{"formula": "ThNBr", "sg": "P4/nmm", "case": "-0.5% biaxial strain in the (001) plane", "xc": "LDA", "remark": "doubtful: it relaxed to a cell whose proportions differ from the given one's by over 8%", "mean atomic volume [Å^3/atom]": 19.9}
{"formula": "2H-AuAlO2", "sg": "P63/mmc", "xc": "PBEsol", "mean atomic volume [Å^3/atom]": 11.1}
{"formula": "ordered InP₀.₂As₀.₆Sb₀.₂", "sg": "R3m", "xc": "PBEsol", "mean atomic volume [Å^3/atom]": 28.9}
{"formula": "SrZnC2O6", "sg": "R-3", "xc": "r²SCAN", "mean atomic volume [Å^3/atom]": 11.6}
{"formula": "Al2Se5", "sg": "I4/m", "xc": "SevenNet-0 (machine-learned potential)", "mean atomic volume [Å^3/atom]": 26.4}
{"formula": "Mg2CdZnS4", "sg": "P-4m2", "xc": "LDA", "mean atomic volume [Å^3/atom]": 21.9}
{"formula": "cobalt monoboride", "sg": "Pnma", "case": "-1.6% biaxial strain in the (001) plane", "measured": "unstrained CoB (Pnma): volume 7.86 Å³/atom (diffraction)", "xc": "HISS", "mean atomic volume [Å^3/atom]": 7.1}
{"formula": "GeAl2O4", "sg": "Ama2", "xc": "PBEsol", "mean atomic volume [Å^3/atom]": 13.7}
{"formula": "ordered BaRhSi₁.₅Ge₁.₅", "sg": "C2", "xc": "HSE06", "mean atomic volume [Å^3/atom]": 20.0}
{"formula": "LaSc₃O₆", "sg": "R3", "xc": "r²SCAN", "mean atomic volume [Å^3/atom]": 12.7}
{"formula": "Mn2CoGe", "sg": "F-43m", "case": "-3% biaxial strain in the (001) plane", "xc": "r²SCAN", "remark": "doubtful: two programs disagree under PBEsol", "mean atomic volume [Å^3/atom]": 13.1}
{"formula": "Pb₃S₂Se", "sg": "I4/mmm", "case": "at 2 GPa", "xc": "r²SCAN", "mean atomic volume [Å^3/atom]": 26.7}
{"formula": "Hg₆SeSTe₄", "sg": "C2", "xc": "LDA", "remark": "doubtful: it relaxed to a cell whose proportions differ from the given one's by over 8%", "mean atomic volume [Å^3/atom]": 26.2}
{"formula": "Sn₃C", "sg": "Imm2", "xc": "PBEsol", "mean atomic volume [Å^3/atom]": 25.2}
{"formula": "ZrAuAl₅", "sg": "P4/mmm", "xc": "r²SCAN", "mean atomic volume [Å^3/atom]": 17.7}
{"formula": "TiRhAl", "sg": "P63/mmc", "xc": "HSE06", "mean atomic volume [Å^3/atom]": 14.5}
{"formula": "Hf₂Nb₂C₃N", "sg": "Pmmm", "xc": "PET-OMat-S (machine-learned potential)", "mean atomic volume [Å^3/atom]": 11.9}
{"formula": "LaPdCuGa", "sg": "R3m", "xc": "vdW-DF-cx", "mean atomic volume [Å^3/atom]": 19.7}
{"formula": "CaBiS3", "sg": "C2/m", "xc": "PET-OMAD-S (machine-learned potential)", "mean atomic volume [Å^3/atom]": 26.2}
{"formula": "ordered Cd₀.₇₅Hg₀.₂₅SbAs", "sg": "R3m", "xc": "r2SCAN-L", "mean atomic volume [Å^3/atom]": 26.9}
{"formula": "CoNiAl₄", "sg": "P4/mmm", "xc": "r²SCAN", "mean atomic volume [Å^3/atom]": 14.9}
{"formula": "boron phosphide", "sg": "R3̄m", "measured": "BP (F-43m): volume 11.77 Å³/atom (diffraction)", "xc": "GFN1-xTB (tight binding)", "mean atomic volume [Å^3/atom]": 12.1}
{"formula": "r-boron monosulfide", "xc": "r2SCAN+D3(BJ)", "mean atomic volume [Å^3/atom]": 13.5}
{"formula": "In2Se", "sg": "P-3m1", "xc": "LDA", "mean atomic volume [Å^3/atom]": 25.0}
{"formula": "PtPdNi2Si2", "sg": "P4mm", "xc": "PBEsol", "mean atomic volume [Å^3/atom]": 12.5}
{"formula": "NbPt2", "sg": "Immm", "measured": "volume 15.60 Å³/atom (diffraction)", "xc": "SCAN", "mean atomic volume [Å^3/atom]": 15.5}
{"formula": "Y2C", "sg": "Cmcm", "measured": "Y2C (R-3m): volume 22.71 Å³/atom (diffraction)", "xc": "r²SCAN", "mean atomic volume [Å^3/atom]": 23.6}
{"formula": "ordered HgSn₀.₅Si₀.₅As₂", "sg": "I4̄", "xc": "r²SCAN", "mean atomic volume [Å^3/atom]": 26.2}
{"formula": "LiGaSeS", "sg": "I212121", "case": "-1.5% biaxial strain in the (001) plane", "xc": "r²SCAN", "mean atomic volume [Å^3/atom]": 21.3}
{"formula": "K2LiF3", "sg": "C2/c", "xc": "HSE06", "mean atomic volume [Å^3/atom]": 16.3}
{"formula": "TaGa", "sg": "Cmcm", "xc": "HSE06", "mean atomic volume [Å^3/atom]": 16.2}
{"formula": "cubic magnesium peroxide", "xc": "PBEsol", "mean atomic volume [Å^3/atom]": 9.5}